{"formula": "Ag2LaO4", "sg": "I4_1/a", "xc": "SG4", "average volume per atom [Å^3/atom]": 13.5}
{"formula": "C28H30O2S2", "sg": "P-1", "case": "at a pressure of 2 GPa", "xc": "HSE06+D3", "average volume per atom [Å^3/atom]": 8.4, "measured": "C28H30O2S2 (P-1) at ambient pressure: volume = 9.95 Å³/atom (293 K, diffraction)"}
{"formula": "IrFeV4Ta2", "sg": "Pm", "xc": "r²SCAN", "average volume per atom [Å^3/atom]": 14.2}
{"formula": "HfTa2Ir3Zn6", "sg": "Cmm2", "xc": "PET-OMat-S (machine-learned potential)", "average volume per atom [Å^3/atom]": 15.7}